DFT results

Formula, Space group, System, Theory, Remark, Result, experimental value
Zn2CdSe3, Cm, ordered Cm structure, PBE, -, calculated density 5.196 g/cc; avg. NN distance r_NN 2.512 Å; unit cell dimension a 7.208 Å; b-axis length 12.49 Å; unit cell dimension c 7.223 Å; angle β between the conventional lattice vectors a and c 109.4 deg, -
rutile germanium oxide, P4_2/mnm, -, LDA, doubtful, E − E(Fd-3m) -309.6 meV atom⁻¹, -
NbSiC2, P3m1, -, PET-OMat-S (machine-learned potential), -, formation energy 0.1 eV per atom, -
TiGeSiO6, P2, -, r2SCAN, -, unit cell dimension a 5.276 Å; b-axis length 5.931 Å; unit cell dimension c 5.422 Å; calculated density 2.713 g/cc; avg. NN distance r_NN 1.676 Å; angle β between the conventional lattice vectors a and c 118.1 deg, -
ordered Ga0.25Sc0.75N, P-43m, -, PBEsol, -, bulk modulus K 153 GPa, -
AgInO, Pma2, -0.8% axial strain in the [010] direction, optB88-vdW, -, DOS within ~0.4 eV of E_F 0.147 states/eV per atom, -
CsCl-type NiAl, -, -, PBE, without LO-TO splitting, highest-frequency Γ mode without LO–TO splitting 290 cm⁻¹, -
ordered Ge0.5Si0.5O2, P-3m1, -, PBE, -, m_h* (harmonic average over directions) 1.957 m0, -
NbVN2, P-6m2, (11-20) in-plane biaxial strain of +1%, PBE, -, "density of states at the Fermi level 0.302 states/eV per atom; avg. Fermi velocity v_F 3.056 10⁵ m/s; ΔE vs. the undeformed cell 3.811 meV atom⁻¹; average in-plane normal stress (+ tensile, − compressive) 6.397 GPa", -
VTaN2, Pmm2, -1% axial strain in the [100] direction, PBE, -, unit cell dimension a 2.761 Å; b-axis length 2.874 Å; unit cell dimension c 4.932 Å; calculated density 11.03 g/cc; avg. NN distance r_NN 2.138 Å; distance from nitrogen to the closest atom in its first coordination shell 2.123 Å, -
CdHg4S5, R3m, -, PET-MAD-S 1.6 (machine-learned potential), -, bulk modulus K 55 GPa, -
SnGeSiO6, P2, -, mBJ, doubtful, m_h* (harmonic average over directions) 4.164 m0, -
CuNi2Co5, P3m1, -, PBEsol, -, formation energy 0.0 eV per atom, -
CuAl, Pm-3m, under 2 GPa pressure, AM05, -, DOS within ~0.2 eV of E_F 0.306 states/eV per atom, -
B3Sb2As, Imm2, (001) in-plane biaxial strain of +0.75%, HSE06+D3(BJ), -, theoretical minimum direct band gap 1.922 eV, -
NiVSi4, R-3m, -, PBEsol, -, formation energy -0.3 eV per atom, -
lithium fluoride, F-43m, under 6 GPa pressure, PBE, doubtful: it includes the strain energy of another functional's geometry, H − H_B1 73.07 meV atom⁻¹, -
VTa2O6, P4_2/mnm, -, PBE+U, -, maximum spin magnetic moment on a single atom 2.610 μ_B, -
VScSiGe, Pmc2_1, (100) in-plane biaxial strain of -2.4%, PET-MAD-S 1.6 (machine-learned potential), -, "ΔE vs. the undeformed cell 13.36 meV atom⁻¹; average in-plane normal stress (+ tensile, − compressive) -5.818 GPa", -
ilmenite-type magnesium metagermanate, R-3, -, PBE, -, volume per atom 10 A^3/atom, volume 9.67 Å³/atom (diffraction)
FeVP, F-43m, -, PBE0, -, theoretical band-gap energy 2.1 eV, -
AlBN2, P-6m2, under 3 GPa pressure, HSE06, -, theoretical band-gap energy 3.3 eV, -
beta-ZrBaP2O8, -, -, PET-OMat-S (machine-learned potential), -, single-crystal elastic constant C44 37.29 GPa, -
ordered Mg0.5Zn0.5Zr2O5, Amm2, -, r2SCAN, -, volume per atom 14 A^3/atom, -
ZrSnSe4, I-4, -, r2SCAN+rVV10, -, electron band mass 0.65 m0, -
LaSb2As3, P-6m2, -, PBE, without LO-TO splitting, highest-frequency Γ mode without LO–TO splitting 169 cm⁻¹, -
AlZr3N, Cmcm, (001) in-plane biaxial strain of -1.5%, PBE, -, "DOS within ~0.2 eV of E_F 0.606 states/eV per atom; ΔE vs. the undeformed cell 7.172 meV atom⁻¹; average in-plane normal stress (+ tensile, − compressive) -4.298 GPa", -
LaHO2, P2_1/m, "under biaxial strain of -4.5% in the (001) plane, other dimensions fixed", r2SCAN, -, electron band mass 0.79 m0, -
ordered In0.75Ga0.25N, Pm, -, GFN1-xTB (tight binding), -, volume per atom 16 A^3/atom, -
cubic SrSnO3, Pm-3m, -, PBE+rVV10L, -, theoretical band-gap energy 1.0 eV, "SrSnO3 (Pnma): optical gap 3.88 eV (298 K, direct allowed, undoped sample, UV-visible absorption)"
ordered CdS0.5Se0.5, P-4m2, strained +3.6% in shear between [100] and [001], PBEsol, -, avg. NN distance r_NN 2.551 Å; distance from sulfur to the closest atom in its first coordination shell 2.531 Å; distance from sulfur to the furthest atom in its first coordination sphere 2.535 Å, -
ordered Cs2Na0.5Li0.5SbCl6, I4/mmm, "-3% [001] uniaxial strain, lateral dimensions fixed", PBEsol, -, theoretical minimum direct band gap 1.152 eV, -